First-principles data

Compound; Symmetry; System; Theory; Remark; Highest optical phonon frequency at Γ [cm^-1]; measured
Zn5PbS4Te2; Cm; at the lattice parameters of HgZn5S4Te2; PBEsol; without LO-TO splitting; 331; -
BeLiP; P4/nmm; uniaxial strain ε = +1.5% along [001]; PBEsol; without LO-TO splitting; 626; -
delta-WN; -; [0001], [1-100] shear strain component = +2.25%; PET-OMat-S (machine-learned potential); without LO-TO splitting; 411; -
ReMn2CrTa2; C2/m; -; PET-OMat-S (machine-learned potential); without LO-TO splitting; 335; -
Hf4AgCu; P4/mmm; -; HSE06; without LO-TO splitting; 162; -
Nb; Fddd; -; HSE06; without LO-TO splitting; 224; -
HT-CoLiO2; -; -; PBEsol; without LO-TO splitting; 586; highest zone-centre phonon 595 cm⁻¹ (rhombohedral layered, Raman spectroscopy)
Y2S2Se; Immm; [010], [100] shear strain component = +6.75%; PBEsol; without LO-TO splitting; 306; -
Cd2YSbO6; R3; -; PBEsol; without LO-TO splitting; 687; -
As4S3; R-3m; external pressure of 1.5 GPa; rVV10; without LO-TO splitting; 309; As4S3 (Pnma) at ambient pressure: highest zone-centre phonon 368 cm⁻¹ (Raman)
Cr3B4; Immm; -; r2SCAN; without LO-TO splitting; 933; -
Tl2MgCaCl6; R-3; -; HSE06; without LO-TO splitting; 269; -
AlCu; Pm-3m; -; PBEsol; without LO-TO splitting; 252; -
GeF4; I-43m; external pressure of 1 GPa; rVV10; without LO-TO splitting; 702; -
hexagonal HfB2; -; +3% [11-20] uniaxial strain, lateral dimensions fixed; PBEsol; without LO-TO splitting; 806; -
CuBa2O2F; R-3m; -; HSE06; without LO-TO splitting; 635; -
C15 Cr2Nb; -; -; PBEsol; without LO-TO splitting; 416; -
TiRh3; Pm-3m; +3% uniaxial strain along [111]; PET-MAD-S 1.6 (machine-learned potential); without LO-TO splitting; 233; -
Li4BaBi2; R-3m; -; PET-OMAD-S (machine-learned potential); without LO-TO splitting; 351; -
Al3Pd2Sc3Si; P-62m; -; PET-OMAD-S (machine-learned potential); without LO-TO splitting; 340; -
In2Ga5N7; R3m; -; r2SCAN; without LO-TO splitting; 731; -
Heusler Co2MnGa; Fm-3m; +1.5% uniaxial strain along [111]; r2SCAN; without LO-TO splitting; 278; Co2MnGa (Fm-3m): highest zone-centre phonon 260 cm⁻¹ (film, room-temperature infrared reflectance and transmittance)
NiSc2As; Amm2; -; r2SCAN; without LO-TO splitting; 257; -
CsN3; R-3m; -; r2SCAN; without LO-TO splitting; 2185; CsN3 (I4/mcm): highest zone-centre phonon 2022 cm⁻¹ (azide antisymmetric stretch (nu3), infrared active)